compound & space group & case & theory & remark & result & measured \\
\hline
PdSnSe$_{3}$ & #12 & - & G0W0 with spin-orbit coupling & - & calculated E$_{g}$ 1.54 eV & - \\
ScZr$_{2}$Si$_{2}$ (201) surface & #127 & - & r²SCAN+rVV10 & - & surface energy 1.99 J/m² & - \\
Na2SiN2 & Ibam & - & r2SCAN meta-GGA & - & formation energy from the elements -0.78 eV atom⁻¹ & - \\
Mo$_{2}$N (001) surface & #141 & - & r2SCAN meta-GGA & - & surface energy 1.96 J/m² & - \\
HfCd$_{7}$Sn$_{8}$Sb$_{8}$As$_{8}$ & #1 & - & r²SCAN+rVV10 & - & volume 31.2 Å3/atom & - \\
Hf$_{4}$GaSi (211) surface & #124 & - & RPBE & - & RPBE molecular adsorption energy of N$_{2}$ -3.19 eV & - \\
Sc$_{16}$Cu$_{32}$AgGa$_{15}$ & #229 & - & r2SCAN meta-GGA & - & crystallographic density D$_{x}$ 7.01 g cm⁻³; energy relative to competing phases 32 meV atom⁻¹; cohesive energy per atom 4.05 eV atom⁻¹; total DOS at the Fermi energy 0.36 per eV per atom & - \\
BaPd$_{3}$Si (101) surface & #74 & - & r²SCAN+rVV10 & - & surface energy 1.29 J/m² & - \\
SbTe$_{2}$ & #11 & - & r²SCAN+D4 & - & modulus of rigidity (G) 16 GPa; Young's modulus 38 GPa & - \\
ZrMoAl6 & P4/mmm & (101) surface & r2SCAN meta-GGA & - & surface energy 1.62 J/m² & - \\
Ca6PtAg5 & Cmmm & (132) surface & r2SCAN meta-GGA & - & surface energy 0.68 J/m² & - \\
SrCa$_{3}$Ni$_{4}$(SO$_{4}$)$_{8}$ & #5 & - & DFT (PBEsol) & - & formation energy from the elements -1.73 eV atom⁻¹ & - \\
beta-NaGaO$_{2}$ (110) surface & - & - & r2SCAN meta-GGA & may be polar & surface energy 1.28 J/m² & - \\
Ca$_{2}$Rh$_{3}$Ge$_{5}$ & #72 & - & r2SCAN meta-GGA & - & formation energy from the elements -0.71 eV atom⁻¹ & - \\
Ga$_{4}$SnSb$_{2}$Te & #121 & - & DD-r²SCANH with spin-orbit coupling & - & offset of the lowest direct gap above the band gap computed with DD-r²SCANH 0.00 eV & - \\
monoclinic TaS$_{3}$ & #11 & - & r²SCAN+rVV10 & - & layer exfoliation energy 23.9 meV/Å^2; exfoliation energy per unit area without the van der Waals term 4.97 meV/Å^2 & - \\
Ba$_{2}$TiO$_{4}$ & #14 & - & r2SCAN meta-GGA & - & formation energy from the elements -3.29 eV atom⁻¹ & formation enthalpy -2243 kJ/mol \\
Nd5As2O10Cl & C2/m & (001) surface & r²SCAN+rVV10 & 4f levels left out & electron affinity at the semilocal level 2.15 eV; depth of the valence band maximum below the vacuum level in semilocal DFT 5.74 eV & - \\
CaGe$_{4}$O$_{9}$ & #5 & V$_{O}$ (q = 0) center, oxygen-rich environment & HSE06 hybrid DFT & - & energy of formation 3.52 eV & - \\
Zr$_{2}$TaGe$_{2}$ & #127 & - & r²SCAN+rVV10 & - & total magnetic moment per atom 0.00 μB per atom & - \\
Mn$_{3}$TeO$_{6}$ & #148 & - & HSE06 hybrid DFT & - & total magnetic moment per atom 0.00 μB per atom & - \\
WRu$_{3}$ & #187 & - & r2SCAN meta-GGA & - & compression modulus 327 GPa & - \\
Pb$_{5}$Bi$_{2}$S$_{8}$ & #164 & - & G0W0@r²SCAN (with r²SCAN's spin-orbit coupling added) & - & calculated smallest direct gap from G0W0 with spin-orbit coupling 0.68 eV; calculated difference between the direct and fundamental band gaps (G0W0+SOC) 0.00 eV & - \\
Mg$_{2}$CdZn$_{2}$Se$_{5}$ & #119 & - & an optimally tuned hybrid with spin-orbit coupling & - & calculated E$_{g}$ 3.02 eV & - \\